First-principles data

| formula | symmetry | case | experiment | functional | remark | result |
|---|---|---|---|---|---|---|
| hexagonal CuGa2Mg6 | P-62m | neutral point defect Ga_Mg (13-fold site), 27-atom supercell | - | vdW-DF2 | - | mean density of states in a window of roughly ±0.4 eV centred on EF 0.391 states/eV per atom |
| monoclinic Cd2Hg2Se5Zn | Cm | - | - | HSE06 | - | mass per unit volume 6.454 g cm⁻³; average nearest-neighbor distance ⟨dNN⟩ 2.589 angstrom; cell length a 14.22 angstrom; unit-cell parameter b 4.284 angstrom; c-axis length 10.52 angstrom; lattice angle β of the conventional cell 119.3 degrees |
| cubic Cr2CuO4 | Fd-3m | neutral point defect Va_O, pure-element reservoirs, 28-atom supercell | - | PBEsol | - | formation energy E_f 4.61 eV |
| monoclinic As2Zn | - | point defect Pb_Zn (site 2 of 2), sublattice concentration 1/8 | undoped As2Zn (monoclinic, P21/c): band gap = 1.05 eV (exciton optical spectroscopy) | evGW0@r2SCAN | - | calculated maximum bandgap in the neighbourhood of the Fermi energy 0.321 eV; calculated occupied-unoccupied gap 0.321 eV |
| monoclinic Au2ORb4 | C2/m | - | - | PBEsol | - | electron effective mass 0.61 m_0 |
| HfZrSnS2Te3Se | Cm | - | - | rVV10 | - | average distance d_avg from Zr to the 6 nearest atoms 2.747 angstrom; average distance d_avg from Sn to the 6 nearest atoms 2.944 angstrom |
| Zn2SiGeP4 | I-4 | neutral Zn-on-Ge antisite, 40-atom cell | - | PBEsol | - | calculated maximum bandgap in the neighbourhood of the Fermi energy 1.035 eV; calculated occupied-unoccupied gap 0.000 eV |
| stannite-type CuMn2InSe4 | I-42m | - | - | N12 | - | calculated maximum bandgap in the neighbourhood of the Fermi energy 0.868 eV; calculated occupied-unoccupied gap 0.868 eV |
| cubic GaIr2Ni | Fm-3m | point defect Mn_Ir, sublattice concentration 1/16 | - | MACE-MPA-0 (machine-learned potential) | - | substitutional energy -0.30 eV |
| Sr2IrCoSi2 | P-4m2 | Pt substituting for Ir, 1 in 4 | - | MS1 | - | mean density of states in a window of roughly ±0.4 eV centred on EF 0.467 states/eV per atom |
| orthorhombic Cl2H2MnO(100) surface | Pnma | slab thickness = 4.4 Å | - | PBEsol | - | largest single-site spin moment (m_max) 4.203 Bohr magnetons |
| cubic BiPdS | P2_13 | neutral point defect Va_Pd, pure-element reservoirs, 24-atom supercell | - | vdW-DF2 | doubtful: it includes the strain energy of another functional's geometry | formation energy E_f 0.14 eV |